According to PBEsol, monoclinic CoNiSb₆ (C2/m) (+2% isotropic strain within the (001) plane) (remark: doubtful) has a density of states within about 0.4 eV of the Fermi level of 0.425 states/eV per atom.

At the PBEsol level, trigonal WMo₂N₃ (P3̄m1) (-1.6% isotropic strain within the (0001) plane) shows a lattice constant a of 2.787 Å, a lattice constant c of 17.21 Å, a density of 11.98 g/cm³, a mean distance to the nearest neighbour of 2.151 Å, a shortest distance from Mo to its first shell of neighbours of 2.144 Å and a longest distance from Mo to its first shell of neighbours of 2.167 Å.

According to HSE06@PBE, CuPt-ordered Ga2PAs (R3m) has a calculated band gap of 1.81 eV. Measurements on GaP0.5As0.5 (alloy, F-43m) find a band gap of 2.05 eV.

At the PBEsol level, monoclinic BeHgZn₂Te₄ (Pm) (+3% isotropic strain within the (001) plane) shows an energy relative to the unstrained cell of 13.34 meV/atom and a mean in-plane stress, positive in tension of 2.523 GPa.

According to SCC-DFTB (tight binding), hexagonal diamond Si (+0.5% isotropic strain within the (101̄0) plane) has a lowest optical phonon at the zone centre (negative if imaginary) of 126.4 cm⁻¹.

According to PBEsol, trigonal Ga₂AlN₃ (P3m1) (-1% isotropic strain within the (0001) plane) has a volume of 10.9 Å³ per atom.

According to PBE+D3(BJ), P4S3Se3 (Cm) has a shortest distance from Se to its first shell of neighbours of 2.320 Å and a longest distance from Se to its first shell of neighbours of 2.581 Å.

According to r2SCAN, hexagonal CaCuP (P6₃/mmc) (-1% isotropic strain within the (0001) plane) has a volume of 18.1 Å³ per atom.

According to PET-MAD-S 1.6 (machine-learned potential), wurtzite BeSe has an elastic constant C44 of 43.80 GPa.

At the HSE06 level, Sn3SiS8 (P-3m1) (on the lattice of Sn3SiSe8) shows a calculated smallest direct gap of 1.448 eV.

At the PBE level, trigonal NbMoN₂ (P3m1) (at 8 GPa) shows a change in volume of -3.423 %.

At the PBE level, tetragonal Ba₂LaNbO₆ (P4/mmm) shows a volume of 17.0 Å³ per atom. Experiment gives Ba2LaNbO6 (C2/m) a volume of 15.61 Å³/atom (300 K, diffraction).

According to PBEsol, wurtzite BeTe (-1.5% isotropic strain within the (0001) plane) has a lattice constant a of 3.888 Å, a lattice constant c of 6.553 Å, a density of 5.287 g/cm³, a mean distance to the nearest neighbour of 2.399 Å, a shortest distance from Be to its first shell of neighbours of 2.399 Å and a longest distance from Be to its first shell of neighbours of 2.430 Å. Experimentally, unstrained BeTe (zincblende, F-43m) has a density of 5.09 g/cm³ (calculated (X-ray) density).

At the LDA level, orthorhombic HCrO₂ (Pnma) shows a net magnetic moment of 0.75 μB per atom.

According to PBE0, Ga2PSb (P-4m2) (+1.5% biaxial strain in the (001) plane, other dimensions held) has a calculated band gap of 1.48 eV.

At the r2SCAN level, w-BN (P6₃mc) (uniaxial [0001] strain of +1.5%) (remark: without LO-TO splitting) shows a highest zone-center phonon frequency of 1134 cm⁻¹. As measured, unstrained BN (hexagonal layered (h-BN), P63/mmc) has a highest zone-centre phonon of 1365 cm⁻¹ (powder, Raman spectroscopy).